r2SCAN gives cubic O6 Os1 Re1 in Fm-3m, cubic a maximum atomic magnetic moment μ_max of 0.42 μB, a magnetization of 0.00 T, an absolute spin polarisation at the Fermi level of 0.0 % and an energy by which FM order is favored over the best competing order of -18 meV per magnetic atom.
r2SCAN+U gives monoclinic Mn2 O13 V4 in C2/m, monoclinic (remark: the magnetic order is undecided) a maximum atomic magnetic moment μ_max of 3.26 μB, a magnetization of 0.40 T and an energy by which FM order is favored over the best competing order of 0.0 meV per magnetic atom.
r2SCAN gives cubic Cu3 La1 Ni4 O12 in Im-3, cubic a maximum atomic magnetic moment μ_max of 0.93 μB, a magnetization of 0.25 T and an absolute spin polarisation at the Fermi level of 100 %.
r2SCAN+rVV10 predicts that triclinic Mn2 Ni1 O6 Sb1 in P1, triclinic has a maximum atomic magnetic moment μ_max of 3.94 μB, a magnetization of 0.76 T and an energy by which FM order is favored over the best competing order of -43 meV per magnetic atom.
r2SCAN+rVV10 gives rhombohedral O12 Os2 Sr3 Tc2 in R32, rhombohedral a maximum atomic magnetic moment μ_max of 1.42 μB and a magnetization of 0.00 T.
r2SCAN predicts that tetragonal Be5 Mo1 Ni4 in P4/mmm, tetragonal has a maximum atomic magnetic moment μ_max of 0.09 μB, a magnetization of 0.03 T, an absolute spin polarisation at the Fermi level of 9 % and an energy by which FM order is favored over the best competing order of 1 meV per magnetic atom.
r2SCAN+U gives tetragonal F6 Mn1 Pd2 in P4_2/mnm, tetragonal a maximum atomic magnetic moment μ_max of 4.19 μB, a magnetization of 0.00 T and an energy by which FM order is favored over the best competing order of -92.6 meV per magnetic atom.
r2SCAN+rVV10 predicts that tetragonal Ag1 Cs1 F5 in P4/nmm, tetragonal has a maximum atomic magnetic moment μ_max of 0.14 μB, a magnetization of 0.00 T and an energy by which FM order is favored over the best competing order of -8 meV per magnetic atom.
r2SCAN+U predicts that rhombohedral Mg1 Ni1 O6 Ti2 in R-3, rhombohedral (remark: the magnetic order is undecided) has a maximum atomic magnetic moment μ_max of 1.69 μB, a magnetization of 0.23 T and an energy by which FM order is favored over the best competing order of 0.0 meV per magnetic atom.
r2SCAN predicts that tetragonal Ag1 Cu2 F6 Tl1 in P4/nbm, tetragonal has a maximum atomic magnetic moment μ_max of 0.73 μB, a magnetization of 0.00 T and an energy by which FM order is favored over the best competing order of -55 meV per magnetic atom.
r2SCAN+U predicts that trigonal Li6 Mn5 O12 in P-31m, trigonal (remark: the magnetic order is undecided) has a maximum atomic magnetic moment μ_max of 4.08 μB, a magnetization of 0.27 T and an energy by which FM order is favored over the best competing order of -24 meV per magnetic atom.
r2SCAN+U gives cubic K2 O6 Tc1 U1 in Fm-3m, cubic a maximum atomic magnetic moment μ_max of 1.58 μB, a magnetization of 0.00 T and an energy by which FM order is favored over the best competing order of -46 meV per magnetic atom.
r2SCAN predicts that monoclinic N8 U9 in C2/m, monoclinic (remark: the magnetic order is undecided) has a maximum atomic magnetic moment μ_max of 1.56 μB, a magnetization of 0.00 T, an absolute spin polarisation at the Fermi level of 0.0 % and an energy by which FM order is favored over the best competing order of -2 meV per magnetic atom.
r2SCAN+U predicts that trigonal Co2 K2 O7 Sr2 in P-31m, trigonal has a maximum atomic magnetic moment μ_max of 2.96 μB, a magnetization of 0.00 T and an energy by which FM order is favored over the best competing order of -210.6 meV per magnetic atom.
r2SCAN+U gives Li4Co3O2(PO4)2 in C2 a maximum atomic magnetic moment μ_max of 2.52 μB, a magnetization of 0.00 T and an energy by which FM order is favored over the best competing order of -27 meV per magnetic atom.
r2SCAN+U gives La3FeO5 in Cm a maximum atomic magnetic moment μ_max of 2.69 μB, a magnetization of 0.00 T and an energy by which FM order is favored over the best competing order of -9 meV per magnetic atom.
r2SCAN+U gives hexagonal Ca1 Mn1 O6 Rh2 in P6_3/mcm, hexagonal a maximum atomic magnetic moment μ_max of 2.72 μB, a magnetization of 0.00 T and an energy by which FM order is favored over the best competing order of -1 meV per magnetic atom.
r2SCAN gives rhombohedral Al3 Hf2 V3 Zr1 in R-3m, rhombohedral a maximum atomic magnetic moment μ_max of 1.16 μB, a magnetization of 0.08 T, an absolute spin polarisation at the Fermi level of 2 % and an energy by which FM order is favored over the best competing order of -10 meV per magnetic atom.
r2SCAN predicts that tetragonal As1 Ca1 H1 Tc1 in P4/nmm, tetragonal (remark: the magnetic order is undecided) has a maximum atomic magnetic moment μ_max of 0.63 μB, a magnetization of 0.12 T, an absolute spin polarisation at the Fermi level of 15 % and an energy by which FM order is favored over the best competing order of 0.3 meV per magnetic atom.
r2SCAN gives Heusler Rh2MnPb a maximum atomic magnetic moment μ_max of 4.08 μB, a magnetization of 0.91 T and an absolute spin polarisation at the Fermi level of 58 %. Experiment gives it a saturation moment per atom of 1.03 μB (saturation magnetisation).
r2SCAN+U predicts that triclinic Al1 Fe2 Mo1 O6 in P1, triclinic has a maximum atomic magnetic moment μ_max of 3.86 μB, a magnetization of 0.79 T and an energy by which FM order is favored over the best competing order of 28 meV per magnetic atom.
r2SCAN gives triclinic Fe1 Na2 O3 in P-1, triclinic a maximum atomic magnetic moment μ_max of 2.97 μB, a magnetization of 0.00 T and an energy by which FM order is favored over the best competing order of -121 meV per magnetic atom.
r2SCAN gives hexagonal Ga2 Np1 in P6/mmm, hexagonal a maximum atomic magnetic moment μ_max of 3.85 μB, a magnetization of 0.00 T, an absolute spin polarisation at the Fermi level of 0.0 % and an energy by which FM order is favored over the best competing order of -15 meV per magnetic atom. Measurements on it find an ordered moment of 2.39 μB (for Np, Mössbauer spectroscopy and magnetization).
r2SCAN predicts that tetragonal Cu2 F8 Gd1 K1 in I422, tetragonal has a maximum atomic magnetic moment μ_max of 6.88 μB, a magnetization of 0.00 T and an energy by which FM order is favored over the best competing order of -1 meV per magnetic atom.
r2SCAN+rVV10 predicts that NpPtSb in F-43m has a maximum atomic magnetic moment μ_max of 3.58 μB and a magnetization of 0.00 T.
r2SCAN predicts that TiMn4ZnGa2 in I41/amd has a maximum atomic magnetic moment μ_max of 3.42 μB, a magnetization of 1.19 T and an absolute spin polarisation at the Fermi level of 20 %.
r2SCAN predicts that triclinic Fe2 Mn1 Se3 Te1 in P1, triclinic has a maximum atomic magnetic moment μ_max of 4.24 μB, a magnetization of 0.32 T and an energy by which FM order is favored over the best competing order of -355 meV per magnetic atom.
PBE gives rhombohedral F6 Mn1 Zn1 in R-3, rhombohedral a maximum atomic magnetic moment μ_max of 2.38 μB, a magnetization of 0.34 T and an energy by which FM order is favored over the best competing order of 1 meV per magnetic atom. Experiment gives it a saturation moment per atom of 0.359 μB (LiSbF6 type, 4.2 K, magnetization vs 1/H).
r2SCAN predicts that orthorhombic Cr1 Rb3 Se4 in Fmm2, orthorhombic has a maximum atomic magnetic moment μ_max of 1.40 μB, a magnetization of 0.04 T, an absolute spin polarisation at the Fermi level of 100 % and an energy by which FM order is favored over the best competing order of 7 meV per magnetic atom.
r2SCAN gives LiNiFe4O8 in R3m a maximum atomic magnetic moment μ_max of 3.76 μB, a magnetization of 0.90 T, an absolute spin polarisation at the Fermi level of 100 % and an energy by which FM order is favored over the best competing order of -174 meV per magnetic atom.
r2SCAN gives rhombohedral Co3 La2 Si1 in R-3m, rhombohedral a maximum atomic magnetic moment μ_max of 0.81 μB, a magnetization of 0.03 T, an absolute spin polarisation at the Fermi level of 1 % and an energy by which FM order is favored over the best competing order of -7 meV per magnetic atom.
r2SCAN predicts that monoclinic LuScCm2O6 in C2/m, monoclinic has a maximum atomic magnetic moment μ_max of 6.34 μB, a magnetization of 0.00 T and an energy by which FM order is favored over the best competing order of -11 meV per magnetic atom.